With WC, we obtain for Zr5C2P3 (R-3m) a mean density of states in a window of roughly ±0.2 eV centred on E_F of 0.269 states/eV per atom.

With DFT-PBE, we obtain for Rh2O3(III)-type indium oxide (-3% biaxial strain parallel to (001)) an average volume per atom of 12.7 A^3/atom. Experiment gives unstrained In2O3 (R-3c) a volume of 12.61 Å³/atom (diffraction).

With PET-OMat-S (machine-learned potential), we obtain for AsPSnZn₂ (No. 99) a lowest zone-centre optic mode frequency (negative when imaginary) of 32.41 cm⁻¹.

With MACE-MPA-0 (machine-learned potential), we obtain for HfTiN2 (C2/m) an E_form of -1.79 eV per atom.

With TPSS, we obtain for LaO₆Ti₂Y (No. 123) (remark: doubtful: it includes the strain energy of another functional's geometry) an E_form of -3.18 eV per atom.

With SevenNet-l3i5 (machine-learned potential), we obtain for CoGeNiSi (No. 4) (-1.6% biaxial strain parallel to (001)) a strain energy E_s of 2.789 meV/atom and an average in-plane stress (tensile positive) of -2.356 GPa.

Calculations on N₂O₃Zr₃ (No. 36) (+1.5% biaxial strain parallel to (001)) with DFT-PBEsol yield a lattice constant a of 4.012 Å, a b-axis length of 10.85 Å, a cell parameter along the c axis of 10.61 Å, a calculated density of 5.033 g/cm3, an average nearest-neighbor distance of 2.087 Å and a minimum distance from Zr to its nearest neighbors of 2.041 Å.

Calculations on lead metastannate (No. 99) (fixed PbTiO₃ cell) with GW (G0W0 from PBE) yield a calculated energy gap of 3.56 eV. Experimentally, unstrained PbSnO3 (Fd-3m) has a band gap of 2.8 eV (powder, UV-vis diffuse reflectance).

Calculations on a free-standing 2D crystal of Ge₂SSe with DFT-PBEsol yield an ionization potential (IP) of 4.24 eV.

Calculations on Pt3ZnO6 (Cmmm) (+0.5% uniaxial strain along [100]) with DFT (r2SCAN) yield a lattice constant a of 7.162 Å, a b-axis length of 9.942 Å, a cell parameter along the c axis of 3.180 Å, a calculated density of 10.95 g/cm3, an average nearest-neighbor distance of 2.018 Å and a minimum distance from O to its nearest neighbors of 1.972 Å.

Calculations on Cs2NaCoF6 (R-3m) with DFT-PBEsol yield an average volume per atom of 16.8 A^3/atom.

Calculations on CdGe₂I₆ (No. 164) with rev-vdW-DF2 yield a directional harmonic mean hole mass ⟨1/m_h*⟩⁻¹ of 1.155 m₀.

With DFT-PBEsol, we obtain for CdSeTeZn (No. 156) (fixed MgZnSeTe cell) a calculated smallest direct gap of 0.764 eV.

Calculations on Al₂LaLuO₆ (No. 155) (+1.2% biaxial strain parallel to (0001)) with rSCAN yield an average electron effective mass of 1.62 m₀.

Calculations on S₂Sb₂SnTe₂ (No. 160) (+2.4% biaxial strain parallel to (0001)) with rev-vdW-DF2 yield an average volume per atom of 28.6 A^3/atom.

Calculations on Cd2ZnCl6 (P-3m1) (+4.5% uniaxial strain along [11-20], other dimensions held) with PBE0@PBE yield a calculated smallest direct gap of 5.641 eV.

Calculations on CsRbIn2BrCl5 (Imm2) with PET-OMat-S+D3(BJ) (machine-learned potential) yield a lowest zone-centre optic mode frequency (negative when imaginary) of -33.03 cm⁻¹.

Calculations on AgIr₄Zr (No. 216) with AM05 yield a mean density of states in a window of roughly ±0.2 eV centred on E_F of 1.106 states/eV per atom.

With PET-OMat-S (machine-learned potential), we obtain for CN₃Nb₂Ta₂ (No. 156) (+0.5% biaxial strain parallel to (0001)) an average volume per atom of 11.0 A^3/atom.

With vdW-DF-cx, we obtain for zinc germanium nitride (No. 46) (under 15 GPa) a mean density of states in a window of roughly ±0.2 eV centred on E_F of 0.074 states/eV per atom.

With DFT-PBEsol, we obtain for α-GaHO₂ (+0.75% [010] uniaxial strain) a directional harmonic mean hole mass ⟨1/m_h*⟩⁻¹ of 2.650 m₀, a strain energy E_s of 0.315 meV/atom and an applied uniaxial stress (σ > 0 for tension) of 1.948 GPa.

Calculations on CoIrMn₂ (No. 12) (+1% biaxial strain parallel to (001)) with PET-OMat-S (machine-learned potential) (remark: not the ground state) yield an average volume per atom of 11.9 A^3/atom.

With GFN1-xTB (tight binding), we obtain for CGeSi₂ (No. 156) (+0.5% biaxial strain parallel to (0001)) an average volume per atom of 16.7 A^3/atom.

Calculations on AuCl₆Cs₂Ga (No. 31) (under 4 GPa) with DFT-PBE yield a lattice constant a of 3.799 Å, a b-axis length of 9.297 Å, a cell parameter along the c axis of 14.79 Å, a calculated density of 4.738 g/cm3, an average nearest-neighbor distance of 2.554 Å and a Ga-site bond length averaged over the 6 nearest neighbours of 2.428 Å.

Calculations on α-cristobalite-type carbon dioxide (No. 92) (under 9 GPa) with optB88-vdW yield an enthalpy relative to the P6222 phase of -318.3 meV/atom.

With DFT-PBE, we obtain for Ti2MoCN2 (P3m1) a mean density of states in a window of roughly ±0.2 eV centred on E_F of 0.455 states/eV per atom.

Calculations on silica (No. 122) (under 8 GPa) with PBE+D3(BJ) yield a calculated energy gap of 6.34 eV. As measured, SiO2 (phase not stated) at ambient pressure has a band gap of 9.0 eV (300 K).

With DFT (LDA), we obtain for C₂Nb₃P₄Ta₃ (No. 164) (fixed Ta₃Nb₃C₂As₄ cell) a mean density of states in a window of roughly ±0.4 eV centred on E_F of 0.766 states/eV per atom.

With DFT (LDA), we obtain for MoCu5 (R-3c) (-1.5% biaxial strain in the (0001) plane) an average volume per atom of 11.6 A^3/atom.

Calculations on hafnium titanate (No. 115) with DFT-PBE yield a calculated energy gap of 2.42 eV. As measured, HfTiO4 (orthorhombic, Pbcn) has an optical gap of 3.42 eV (nanostructure, nanocrystalline sputtered film, allowed indirect transition, optical transmission).

Calculations on Hg₆S₂SeTe₃ (No. 8) with SevenNet-0 (machine-learned potential) yield a Voigt–Reuss–Hill shear modulus of 7.54 GPa and an isotropic Young's modulus in the Voigt–Reuss–Hill (VRH) scheme of 21.14 GPa.

Calculations on B1 barium selenide (under 1.5 GPa) with DFT-PBE (remark: without LO-TO splitting) yield an ω_max(Γ) of 110 cm⁻¹. When BaSe (Fm-3m) at ambient pressure is measured, the highest zone-centre phonon is 100 cm⁻¹ (infrared reflection TO mode).